Calculations on the (100) surface of YNbSi [P4/nmm] (9.9 Å film) with SOGGA yield a theoretical band gap of 0.00 eV.
Calculations on Hf₂TiPtS₈ [No. 10] with r²SCAN+D3(BJ) yield a theoretical band gap of 0.68 eV.
With PBEsol, we obtain for the Ti₅VGa₆ (0 0 1) surface [No. 71] (11.7 Å film) a theoretical band gap of 0.00 eV.
Calculations on ZrTiSb2 [P21] with N12-SX yield a theoretical band gap of 0.00 eV.
With HSEsol, we obtain for a (010) film of Au₄CuGa (about 11 Å thick ({001} on the underlying tetragonal axes), with Pt for the outermost Au) a theoretical band gap of 0.00 eV.
With HSE06, we obtain for PbCd₃Se₄ [No. 8] a theoretical band gap of 1.55 eV.
With HISS+SOC, we obtain for SrTe [No. 194] a theoretical band gap of 2.61 eV. Experiment gives SrTe (Fm-3m) a smallest direct gap of 3.6 eV (optical spectroscopy).
With HSE06+D3, we obtain for a sheet of MgMoF₆ [No. 12] (2 layers) a theoretical band gap of 2.27 eV.
With PBEsol, we obtain for the (010) surface of PbSn5Se6 [C2/m] (6.3 Å film) a theoretical band gap of 0.00 eV.
Calculations on the TlInSe (1 0 0) surface [No. 12] (16.2 Å film) with LDA yield a theoretical band gap of 0.00 eV.
Calculations on the (100) surface of AgInBi [Immm] (4.2 Å film) with HSE06 yield a theoretical band gap of 0.00 eV.
Calculations on the TaRuGe (112̄0) surface [No. 187] (10.6 Å film) with HSE06 yield a theoretical band gap of 0.00 eV.
Calculations on the InAl₂NAs₂ (0 1 0) surface [No. 8] (7.5 Å film) with HSE06 yield a theoretical band gap of 1.82 eV.
Calculations on V₅Al₄ [No. 139] with HISS yield a theoretical band gap of 0.00 eV.
Calculations on the ZrMoSi (0 1 0) surface [No. 62] (5.2 Å film) with HSE06 yield a theoretical band gap of 0.00 eV.
Calculations on AcLaS₄ [No. 8] with HSE06 yield a theoretical band gap of 2.97 eV.
Calculations on the (110) surface of BaZnIn4 [Cmcm] (13.5 Å film) with r²SCAN yield a theoretical band gap of 0.00 eV.
With r²SCAN, we obtain for the (100) surface of Nb2Ti3C5 [C2/m] (4.4 Å film) a theoretical band gap of 0.00 eV.
Calculations on the MgNi₂Ga (1 1 0) surface [No. 123] (8.3 Å film) with HISS+SOC yield a theoretical band gap of 0.00 eV.
With r²SCAN, we obtain for the D019 Ti₃Sn (101̄0) surface [No. 194] (10.1 Å film) a theoretical band gap of 0.00 eV.
Calculations on PbSO [No. 198] with HSE06 yield a theoretical band gap of 0.00 eV.
With r²SCAN, we obtain for the (10-11) surface of D019 Fe3Ge [P63/mmc] (12.0 Å film) a theoretical band gap of 0.00 eV.
With HSE06, we obtain for SiSe₂ [No. 122] a theoretical band gap of 3.43 eV. Measurements on SiSe2 (phase not stated) find a band gap of 2.4 eV.
With TPSS, we obtain for BaSrSnBiO₆ [No. 216] a theoretical band gap of 0.00 eV.